Simulation summary

We ran HSE12 on ZnGaAlSeTe3 in P1 and found that its atomic volume is 29 Å³/atom. When Se2Cl in C2/m is calculated with r²SCAN+D3(BJ), the atomic volume is 26 Å³/atom. We ran DFT-HSE06 on rocksalt titanium(IV) carbide (-0.75% [001] uniaxial strain) and found that its atomic volume is 10 Å³/atom. As measured, unstrained TiC (Fm-3m) has a volume of 10.13 Å³/atom (diffraction). We ran PET-MAD-S 1.6+D3(BJ) (machine-learned potential) on ZnGa2GeO6 in P-3m1 and found that its second-order elastic constant C44 is 29.06 GPa and its Poisson's ratio νH in the Hill approximation is 0.267. We ran r²SCAN+SOC on Ti2CN in Pmma and found that its calculated energy band gap is 0.0 eV. We ran r²SCAN+SOC on LuIn in P4/mmm and found that its average DOS within approximately ±0.4 eV of the Fermi level is 0.651 states/eV per atom. We ran WC on Si in Ia-3 (at 8 GPa) and found that its frequency of the lowest Γ-point optical mode (negative values denote imaginary frequencies) is 122.2 cm^-1. We ran AM05 on Sc2GeS in P6_3/mmc and found that its average DOS within approximately ±0.2 eV of the Fermi level is 0.354 states/eV per atom. We ran MACE-MPA-0 (machine-learned potential) on InSb-IV in Cmcm (remark: doubtful: it relaxed to a cell whose proportions differ from the given one's by over 8%) and found that its frequency of the lowest Γ-point optical mode (negative values denote imaginary frequencies) is 15.15 cm^-1. When LaZr3N4 in Cmmm is calculated with DFT-PBEsol, the average DOS within approximately ±0.2 eV of the Fermi level is 0.289 states/eV per atom, the arithmetic mean of the Voigt and Reuss shear moduli is 133.8 GPa, the VRH Young's modulus is 335.4 GPa, the Poisson's ratio νH in the Hill approximation is 0.253, the longitudinal wave speed cL in a polycrystal is 7.377 km s⁻¹ and the polycrystalline shear wave velocity is 4.240 km s⁻¹. We ran DFT-r2SCAN on MgO (magnesium monoxide) in P6_3/m and found that its atomic volume is 14 Å³/atom. As measured, MgO (Fm-3m) has a volume of 9.35 Å³/atom (300 K, diffraction). We ran DFT (LDA) on Sc4RhPd3 in P4/mmm (remark: doubtful: it includes the strain energy of another functional's geometry) and found that its ΔEf is -0.9 eV atom⁻¹.